Simulation summary

At the DFT (PBEsol) level, C40 CrSi2 in P6222 (-1.5% biaxial strain in the (0001) plane) shows a mean atomic volume of 11 Å³ per atom. Experiment gives unstrained CrSi2 (P6422) a volume of 12.02 Å³/atom (diffraction).

According to DFT-LDA, MnWC₂ in P6₃/mmc, No. 194 has a compression modulus of 398 GPa.

According to HSE06 hybrid DFT, CdO in P6₃mc, No. 186 has a computed smallest direct gap of 1.039 eV. Experimentally, CdO (rocksalt, Fm-3m) has a smallest direct gap of 2.35 eV (direct optical gap).

At the LAK level, CdHf₂Mo in P4/mmm, No. 123 shows an E_f of -0.1 eV/atom.

According to DFT (PBEsol), CdCrF₆ in R3̄, No. 148 has a theoretical density of 4.244 g/cm3, a ⟨d_NN⟩ of 1.874 angstrom, a lattice constant a of 5.188 angstrom, a unit-cell edge length c of 14.02 angstrom and an average Cr-site bond length (6 nearest neighbors) of 1.824 angstrom. When it is measured, a = 5.14, c = 14.075 Å.

According to r2SCAN meta-GGA, Fe7Sn7F34 in C2/m (remark: not the ground state) has an E_f of -2.5 eV/atom.

According to MACE-MPA-0 (machine-learned potential), TiW₄ in Fmmm, No. 69 has an E_f of 0.0 eV/atom.

At the r²SCAN+rVV10+SOC level, C6F4I2 in P21/c (-2% biaxial strain in the (001) plane) (remark: doubtful) shows a hole effective mass m_h* harmonically averaged over directions of 1.844 m_0.